Computed values

r-boron nitride (space group R3m) / rVV10 / volume: 9.1 Å³ per atom [observed: BN (F-43m): volume = 5.91 Å³/atom (diffraction)]